Simulation summary

| crystal | symmetry | system | functional | remark | result | measured |
|---|---|---|---|---|---|---|
| Mn2PtNi5 | Pmmm | -1% strain applied along the [100] axis | GGA-PBEsol | - | net spin moment 1.15 μB/atom | - |
| InGaO3 II | - | -2% isotropic strain within the (0001) plane | GGA-PBEsol | - | cell volume per atom 11.3 Å³ per atom | unstrained InGaO3 (P63/mmc): volume 11.42 Å³/atom (diffraction) |
| LaAgSb2 | P4/nmm | +2.4% biaxial strain in the (100) plane, other dimensions held | DFT-LDA | doubtful | N(E) within ~0.2 eV of EF 0.249 states/eV per atom | - |
| MnFe2Ni9 | P4/mmm | - | GGA-PBE | doubtful: it includes the strain energy of another functional's geometry | ΔEf -0.09 eV atom⁻¹ | - |
| BaCdFeH6 | F-43m | - | LAK | - | cell volume per atom 11.5 Å³ per atom | - |
| BaPbSn2O6 | Amm2 | -0.5% isotropic strain within the (001) plane | GGA-PBEsol | - | a-axis length 8.158 Å; lattice parameter b 5.769 Å; c-axis length 5.855 Å; density 8.170 g/cm³; average nearest-neighbour interatomic distance 2.158 Å; distance from oxygen to the closest atom in its first coordination shell 2.036 Å | - |
| Ti3CrCN3 | Cm | under uniaxial strain of -3% in the [001] direction, other dimensions fixed | r²SCAN | - | average nearest-neighbour interatomic distance 2.049 Å; distance from titanium to the closest atom in its first coordination shell 2.030 Å; d_max from Ti to its first coordination shell 2.160 Å | - |
| Li2ScTaCo4 | R-3m | - | rSCAN | - | N(E) within ~0.2 eV of EF 0.684 states/eV per atom | - |
| Li2TiWO6 | P4/m | - | HSE | - | calculated band gap 2.85 eV | - |
| ordered Hf0.5Ti0.5Si0.5Ge0.5 | Pm | - | PET-OMAD-S (machine-learned potential) | - | ΔEf -0.54 eV atom⁻¹ | - |
| In4P3As | Amm2 | - | GFN1-xTB (tight binding) | - | cell volume per atom 26.9 Å³ per atom | - |
| PbSiP2 | R3m | - | rVV10 | - | a-axis length 3.805 Å; c-axis length 25.57 Å; density 4.619 g/cm³; average nearest-neighbour interatomic distance 2.375 Å; distance from silicon to the closest atom in its first coordination shell 2.221 Å; d_max from Si to its first coordination shell 2.388 Å | - |
| CuZn | Pm-3m | lattice fixed to that of AuZn | LDA (VWN) | - | N(E) within ~0.2 eV of EF 0.279 states/eV per atom; average Fermi velocity 13.23 10⁵ m/s | - |
| Ag2Li4BiSb | P4/nmm | - | MS2 | - | calculated band gap 0.00 eV | - |
| ordered Hg0.25Cd0.75S0.5Se0.5 | Pmm2 | - | HSE06@PBE | - | calculated smallest direct gap 1.124 eV | - |
| Mo7CrN8 | Pmm2 | +2.4% isotropic strain within the (001) plane | MACE-MPA-0 (machine-learned potential) | - | strain energy 25.88 meV/atom; mean in-plane stress σ∥ (positive = tensile) 17.03 GPa | - |
| Co2BO3F | Pnma | - | r²SCAN | - | highest spin magnetic moment among all atomic sites 2.730 Bohr magnetons | - |
| C3Si3N8 | R3 | - | PET-OMat-S+D3(BJ) (machine-learned potential) | without LO-TO splitting | highest Γ-point phonon frequency 1656 cm⁻¹ | - |
| antifluorite magnesium plumbide | - | - | GGA-PBEsol | - | longitudinal wave speed cL in a polycrystal 3.676 km s⁻¹; polycrystalline transverse sound velocity 2.139 km s⁻¹; Debye temperature derived from elastic moduli 237.3 K | Debye temperature 275 K (from elastic constants, from measured elastic constants) |
| Sn2CS2 | I4/mmm | - | rVV10 | - | ΔEf 0.42 eV atom⁻¹ | - |
| ordered Bi2NbTe2.5Se0.5 | P3m1 | - | PBE+D3(BJ) | - | cell volume per atom 26.9 Å³ per atom | - |
| Pb3ZrTi2O9 | Cmm2 | - | r²SCAN | doubtful: it includes the strain energy of another functional's geometry | ΔEf -2.64 eV atom⁻¹ | - |
| ordered CsPbCl1.5Br1.5 | P4mm | - | PET-OMAD-S (machine-learned potential) | - | energy per atom referenced to the Pmmm atomic arrangement 4.459 meV/atom | - |
| Hf2PbSiO8 | I-4m2 | - | HSE06@PBE | - | calculated band gap 3.57 eV | - |